Computed values

Experiment gives Ba2H3NO6 (P-62m) a volume of 13.09 Å³/atom (150 K, diffraction). DFT (PBEsol) predicts that Ba2H3NO6 (P-62m) has a cell volume per atom of 12.9 A^3/atom.
DFT (PBEsol) predicts that MgZnO2 (P4/mmm) has a cell volume per atom of 9.5 A^3/atom.
Measurements on AlCl3 (C2/m) find a volume of 22.09 Å³/atom (diffraction). PBE+D3(BJ) gives AlCl3 (C2/m) a cell volume per atom of 22.3 A^3/atom.
Measurements on InS (Pnnm) find a volume of 23.29 Å³/atom (diffraction). PBE+D3(BJ) gives indium monosulfide (R3m) a cell volume per atom of 26.2 A^3/atom.
MACE-MPA-0+D3(BJ) (machine-learned potential) predicts that bismuth selenochloride (Pnma) has a cell volume per atom of 27.7 A^3/atom.
As measured, BaCeO3 (Pnma) has a volume of 17.11 Å³/atom (diffraction). r2SCAN meta-GGA predicts that orthorhombic perovskite barium cerate (Pnma) has a cell volume per atom of 17.1 A^3/atom.
DFT (PBEsol) gives Mn2CoPd (P4/mmm) a cell volume per atom of 12.8 A^3/atom.
DFT (PBEsol) predicts that CoRuCu2Al8 (I4/mmm) has a cell volume per atom of 15.8 A^3/atom.
SevenNet-l3i5 (machine-learned potential) predicts that Hg3SSeTe (P3m1) has a cell volume per atom of 31.6 A^3/atom.
Measurements on Zr2Ag (I4/mmm) find a volume of 21.08 Å³/atom (diffraction). EAM (force field) gives Zr2Ag (I4/mmm) (remark: doubtful: it relaxed to a cell whose proportions differ from the given one's by over 8%) a cell volume per atom of 21.4 A^3/atom.
As measured, Ba (Im-3m) has a volume of 63.44 Å³/atom (300 K, diffraction). PET-OMAD-S (machine-learned potential) gives Ba (Im-3m) a cell volume per atom of 58.3 A^3/atom.
PET-OMAD-S (machine-learned potential) predicts that AlIn5As6 (Cm) has a cell volume per atom of 27.3 A^3/atom.
DFT (PBEsol) predicts that ordered CdS0.5Se0.5 (R-3m) has a cell volume per atom of 21.0 A^3/atom.
r2SCAN meta-GGA predicts that BiSi2NbO8 (I-4m2) has a cell volume per atom of 11.6 A^3/atom.
DFT (PBE) gives Bi3GaBr3 (Pm-3m) a cell volume per atom of 33.9 A^3/atom.
DFT (PBEsol) gives SnGeSi2O8 (C2) a cell volume per atom of 15.3 A^3/atom.
DFT (PBEsol) predicts that FeCo2Ni5 (Pm) has a cell volume per atom of 10.5 A^3/atom.
PET-MAD-S 1.6 (machine-learned potential) gives Pb8Se3STe4 (I4/mmm) a cell volume per atom of 32.2 A^3/atom.
SCAN gives Cs2Pb2IBr5 (I4/mmm) a cell volume per atom of 42.6 A^3/atom.
As measured, CuInW2O8 (C2/c) has a volume of 11.68 Å³/atom (diffraction). PET-OMAD-S (machine-learned potential) gives CuInW2O8 (C2/c) a cell volume per atom of 11.5 A^3/atom.
SevenNet-l3i5 (machine-learned potential) gives Mo2WO9 (Cmmm) a cell volume per atom of 15.6 A^3/atom.
As measured, LaNiBN (P4/nmm) has a volume of 13.29 Å³/atom (diffraction). DFT (PBE) gives LaNiBN (P4/nmm) a cell volume per atom of 13.1 A^3/atom.
Experiment gives Fe (Im-3m) a volume of 11.84 Å³/atom (diffraction). MACE-MPA-0 (machine-learned potential) gives iron (Im-3m) a cell volume per atom of 11.9 A^3/atom.
MEAM (force field) predicts that PdNi (C2/m) has a cell volume per atom of 13.1 A^3/atom.
PBE+D3 predicts that germanium diselenide (Ibam) has a cell volume per atom of 28.8 A^3/atom.
In the lab, NdAu2Si2 (I4/mmm) shows a volume of 18.63 Å³/atom (diffraction). MACE-MPA-0 (machine-learned potential) predicts that NdAu2Si2 (I4/mmm) (remark: not the ground state) has a cell volume per atom of 19.5 A^3/atom.
As measured, AlAs (F-43m) has a volume of 22.67 Å³/atom (diffraction). DFT (PBE) predicts that zinc-blende AlAs (F-43m) has a cell volume per atom of 23.6 A^3/atom.
Measurements on Ta2O5 (Pmmm) find a volume of 12.73 Å³/atom (diffraction). DFT (PBE) predicts that tantala (Cmmm) has a cell volume per atom of 14.1 A^3/atom.
PET-OMat-S (machine-learned potential) predicts that Cd4TeSSe2 (Pm) has a cell volume per atom of 30.5 A^3/atom.
DFT (PBE) gives AuCuSb2 (P-3m1) a cell volume per atom of 22.0 A^3/atom.
DFT (PBE) gives Cd2Zn2S3Te (Pmm2) a cell volume per atom of 25.2 A^3/atom.
PET-MAD-S 1.6 (machine-learned potential) gives zinc-blende AlP (F-43m) a cell volume per atom of 20.5 A^3/atom.